Calculated properties

[r2SCAN meta-GGA] NpSbS (P4/nmm): mean atomic volume = 25 Å^3/atom
[GGA-PBEsol] CoRu9 (P-6m2): DOS within ~0.2 eV of E_F = 0.866 states/eV per atom, electron spin polarization in an energy window around E_F = -4.29 %, largest local magnetic moment (spin contribution) = 1.174 μB
[r2SCAN meta-GGA] In3Ga4NAs6 (Cm): mean atomic volume = 23 Å^3/atom
[HSE12s] RuTiSi (Pnma): calculated bandgap energy = 0.0 eV
[r²SCAN+D3(BJ)] C12H11Cl3CoN6 (P-1), at a pressure of 0.5 GPa: magnetic moment per atom = 0.1 μB per atom
[GGA-PBEsol] Cd6SSe3Te2 (P3m1): mean atomic volume = 23 Å^3/atom
[SG4] Na6PO5Br (F-43m): minimum optical phonon frequency ω_min at the Γ point (imaginary modes negative) = -29.60 cm⁻¹
[HSE06 hybrid DFT] Bi2In6Ti15As (Fmmm): mean atomic volume = 18 Å^3/atom
[GGA-PBEsol] Pd (Fm-3m): elastic stiffness constant C44 = 78.93 GPa, ν_H = 0.379, longitudinal sound speed in the polycrystalline material = 4.814 km s⁻¹, isotropic aggregate V_S = 2.127 km s⁻¹, Debye temperature from elastic constants = 292.5 K [experimental value: C44 71.7 GPa (fcc, 298 K), Poisson's ratio 0.39 (fcc), longitudinal speed of sound 4.57 km/s (ultrasonic), transverse speed of sound 1900 m/s (fcc), Debye temperature 274 K (compiled low-temperature limit)]
[HSE06 hybrid DFT] Ni3PtSi2 (P-6m2), at a pressure of 1.5 GPa: calculated bandgap energy = 0.0 eV
[r²SCAN+SOC] AuK2Rb3Sb2 (R-3m): hole effective mass (harmonic mean over directions) = 0.830 mₑ
[GGA-PBEsol] AlIr2Pt3 (Cmmm): mean atomic volume = 14 Å^3/atom
[r2SCAN meta-GGA] BiInHg2Sr (C2/m), ε_biax = +1% in the (010) plane: largest Sr–ligand distance in the first coordination shell = 3.937 Å, out-of-plane strain ε_⊥ for the (010) orientation = -1.177 %
[MS0] NaCl-type indium phosphide: formation energy = 0.1 eV per atom [experimental value: InP (F-43m): formation enthalpy -0.46 eV/atom (298 K)]
[GGA-PBEsol] Pb2AlNbO6 (Fm-3m): hole effective mass (harmonic mean over directions) = 0.421 mₑ, shear modulus (VRH average) = 95.65 GPa, VRH Young's modulus = 244.9 GPa, elastic stiffness constant C11 = 292.2 GPa, elastic stiffness constant C12 = 132.4 GPa
[r2SCAN meta-GGA] BeHg4Te5 (I-4), +0.8% biaxial strain in the (001) plane: mean atomic volume = 33 Å^3/atom
[GGA-PBEsol] TiGaCr3Se8 (R3m), spin-parallel state: magnetic moment per atom = 0.7 μB per atom
[rSCAN] zinc selenide (P63/mmc): DOS within ~0.2 eV of E_F = 0.079 states/eV per atom
[SOGGA11] Nb3Ru4C6 (R-3m): calculated bandgap energy = 0.0 eV
[GGA-PBEsol] O3-TiNaO2: mean atomic volume = 10 Å^3/atom
[r²SCAN+D3(BJ)] C26H12Br4FeO2S12 (C2/c), ε_biax = -1% in the (001) plane: magnetic moment per atom = 0.1 μB per atom
[r2SCAN meta-GGA] Ni3Hf2Y2 (R-3m), at the lattice parameters of Y2Hf2Ir3: avg. NN distance r_NN = 2.650 Å, mean first-shell distance at the Ni site = 2.937 Å
[PET-OMat-S (machine-learned potential)] Fe2Ni12GaSn (I4/mmm): B_0 = 178 GPa
[HSE06 hybrid DFT] alpha-PbO2-type tin dioxide, uniaxial [001] strain of +1.2%: calculated minimum direct band gap = 3.132 eV, median optical transition energy E_med = 11.05 eV, elastic strain energy = 1.211 meV/atom, uniaxial stress σ (positive in tension) = 2.929 GPa [experimental value: SnO2 (Pbcn): band gap 3.74 eV (film, optical transmission)]
[PET-OMat-S (machine-learned potential)] Mo3Ti5C2N2 (C2): mean atomic volume = 13 Å^3/atom
[PET-OMat-S (machine-learned potential)] NbWAgCu (Pmm2): formation energy = 0.4 eV per atom
[MACE-MPA-0+D3(BJ) (machine-learned potential)] CdMgCa2Sr2P4 (Cm), uniaxial [100] strain of +1%: mean atomic volume = 24 Å^3/atom
[r²SCAN+rVV10] CI2Se4 (Pna21), at a pressure of 2 GPa: hole effective mass (harmonic mean over directions) = 1.585 mₑ
[HSE06 hybrid DFT] YCaSeS (R3m): calculated bandgap energy = 0.0 eV
[r2SCAN meta-GGA] ZnHg2MgSe4 (C2) (remark: doubtful: it includes the strain energy of another functional's geometry): ΔE relative to the I-42m configuration = -3.696 meV/atom
[r2SCAN meta-GGA] Sc2LuYO6 (P-3m1) (remark: doubtful): hole effective mass (harmonic mean over directions) = 0.982 mₑ
[GGA-PBEsol] InAlW2O8 (P-3m1): formation energy = -2.2 eV per atom